{"formula": "TaPO5", "sg": "C2/c, no. 15", "xc": "PBEsol0", "theoretical energy band gap [eV]": 5.9}
{"formula": "In2PSb", "sg": "P3m1, no. 156", "case": "Zn substitutional on In (next to 1 P and 3 Sb), on 1 of 18 sublattice sites", "xc": "DFT (PBEsol)", "unit-cell parameter a [Å]": 4.327, "lattice parameter c [Å]": 7.233, "average distance from the dopant site to its 4 nearest neighbors [Å]": 2.528, "relative change in mean atomic volume [%]": -1.646}
{"formula": "2H delafossite AuAlO2", "case": "(11-20) face, slab thickness = 7.3 Å", "xc": "AM05", "electron affinity [eV]": 4.2}
{"formula": "MoRuAl4", "sg": "Cmmm, no. 65", "case": "(100) face, slab thickness = 6.8 Å", "xc": "DFT (PBE)", "N(E) within ~0.2 eV of E_F [states/eV per atom]": 0.767}
{"formula": "CsRbTiF6", "sg": "P3m1, no. 156", "case": "(11-20) face, slab thickness = 12.1 Å", "xc": "DFT (PBEsol)", "electron affinity [eV]": 3.3}
{"formula": "Ru2Cl3Br3", "sg": "Amm2, no. 38", "case": "neutral Br antisite on the Cl site (site 1 of 2), 32-atom cell, μ_i = μ_i(pure element)", "xc": "rVV10", "defect formation energy [eV]": 0.2}
{"formula": "InGaAl2O6", "sg": "R3, no. 146", "case": "neutral missing Ga atom, 40-atom cell, μ_i = μ_i(pure element)", "xc": "DFT (PBEsol)", "defect formation energy [eV]": 8.7}
{"formula": "Ge4Se3Te", "sg": "Cmc21, no. 36", "case": "isolated sheet, 2-layer slab", "xc": "rev-vdW-DF2", "remark": "doubtful", "electron affinity [eV]": 3.8}
{"formula": "CrSi", "sg": "P213, no. 198", "case": "(001) face, slab thickness = 11.4 Å", "xc": "DFT (LDA)", "remark": "doubtful", "theoretical energy band gap [eV]": 0.0, "expt.": "bulk CrSi (P213): band gap = 0 eV (metallic, no gap)"}
{"formula": "CuAu-type InGaP2", "xc": "DFT (PBEsol)", "ρ [g/cm^3]": 4.515, "mean nearest-neighbor separation [Å]": 2.418, "mean nearest-neighbour (NN) distance of indium for a coordination number of 4 [Å]": 2.523, "mean nearest-neighbour (NN) distance of gallium for a coordination number of 4 [Å]": 2.383}
{"formula": "InGaNAs", "sg": "Pm, no. 6", "xc": "PBE+D3(BJ)", "remark": "doubtful: it includes the strain energy of another functional's geometry", "mixing energy relative to In2NAs and Ga2NAs in the Pmn21 structure [meV per atom]": 5.065}
{"formula": "W3MoS8", "sg": "Pmm2, no. 25", "case": "Sb substitutional on S (site 1 of 4), on 1 of 16 sublattice sites", "xc": "PBE+rVV10L", "remark": "doubtful: the moment doesn't fit the electron count, so bands are partly filled on this k-mesh", "theoretical largest E_g near the Fermi energy [eV]": 0.645, "theoretical energy gap between occupied and unoccupied states [eV]": 0.000, "expt.": "Mo0.25W0.75S2 (alloy, P63/mmc): optical gap = 1.9 eV (1 layer, reflectance contrast at room temperature)"}
{"formula": "SnGe15", "sg": "Cm, no. 8", "case": "B substitutional on Ge (site 9 of 15), on 1 of 30 sublattice sites", "xc": "DFT (PBE)", "ΔE_sub [eV]": 0.9}
{"formula": "Si2Ge2H", "case": "isolated sheet, outermost H replaced by Cl", "xc": "DFT (PBE)", "theoretical direct band gap [eV]": 0.635}
{"formula": "W2Mo2S5Se3", "sg": "Cm", "case": "sheet, 1 layer", "xc": "r2SCAN+D3(BJ)", "mean nearest-neighbor separation [Å]": 2.431, "vertical distance between the top and bottom atoms [Å]": 3.312, "unit-cell parameter a [Å]": 3.222, "cell length b [Å]": 11.15}
{"formula": "CsRbLiInCl6", "sg": "F-43m", "xc": "MACE-MPA-0 (machine-learned potential)", "average volume per atom [Å³/atom]": 28}